crystal	space group	case	functional	remark	result	experiment
hexagonal GaP	-	-	GFN1-xTB (tight binding)	-	modulus of rigidity (Hill average) 38.69 GPa; Young's modulus E in the Hill approximation 97.82 GPa; elastic modulus C11 125.6 GPa; elastic modulus C12 46.57 GPa; elastic modulus C13 32.82 GPa; elastic modulus C33 146.4 GPa	GaP (F-43m): shear modulus = 56.5 GPa, Young's modulus = 142 GPa
B1 NbC	-	-3% biaxial strain in the (111) plane	PBE	-	cell volume per atom 11 Å³/atom	unstrained NbC (Fm-3m): volume = 11.16 Å³/atom (diffraction)
PtPdSi₂	Pmn2₁	+0.8% biaxial strain in the (001) plane	PET-OMat-S (machine-learned potential)	-	cell volume per atom 15 Å³/atom	-
delafossite-type NdCuO₂	-	-	PBE	-	cell volume per atom 17 Å³/atom	volume = 16.99 Å³/atom (diffraction)
Pb2Si	Imm2	-	MACE-MPA-0 (machine-learned potential)	-	cell volume per atom 34 Å³/atom	-
MoAsBr	P6̄m2	-	rev-vdW-DF2	-	DOS within ~0.2 eV of EF 0.942 states/eV per atom	-
In₃SbS₂Se₄	Cm	+1% uniaxial strain along [100]	PBE+D3(BJ)	-	hole effective mass (harmonic mean over directions) 0.583 m₀; energy relative to the unstrained structure 0.391 meV per atom; stress along the uniaxial loading direction (positive for tension) 0.517 GPa	-
NbSiC₂	P3m1	-	PBEsol	-	DOS within ~0.4 eV of EF 0.246 states/eV per atom	-
InAu₃O₂	Pmma	-	PBE	-	calculated energy gap 0.0 eV	-
SC16 GaAs	-	+3% biaxial strain in the (111) plane	PBE+D3(BJ)	-	calculated energy gap 0.0 eV	unstrained GaAs (sphalerite, F-43m): band gap = 1.42 eV (298 K)
TiNb₃CN₃	P4/mmm	-2% biaxial strain in the (001) plane	PBEsol	-	cell volume per atom 10 Å³/atom	-
AuNiIn	P6₃/mmc	-	PBEsol	-	E_f -0.1 eV/atom	-
nickeline (NiAs)	P6₃/mmc	started as P63/mmc	PBE	-	E_f -0.3 eV/atom	formation enthalpy = -72 kJ/mol (hexagonal, 298 K)
BiSbTe₂	P3m1	-	PBE+D3(BJ)	doubtful	modulus of rigidity (Hill average) 26.60 GPa; Young's modulus E in the Hill approximation 66.00 GPa; elastic modulus C11 81.73 GPa; elastic modulus C12 19.92 GPa; elastic modulus C13 30.81 GPa; elastic modulus C33 57.32 GPa	-
Ge₃Si₂C	Cm	+4.5% shear strain between [001] and [010]	r²SCAN	doubtful: the cells may differ in a second way, such as a distortion that only some of them made, so their differences needn't come from the stated change	DOS within ~0.4 eV of EF 0.080 states/eV per atom	-
Zr₃Pb₃C₄Ge₂	P3m1	-	r2SCAN+rVV10	-	theoretical density 7.459 g/cm³; mean nearest-neighbour distance 2.298 Å; lattice parameter a 3.633 Å; lattice parameter c 21.20 Å; mean distance between the Zr site and its first-shell neighbors 2.193 Å	-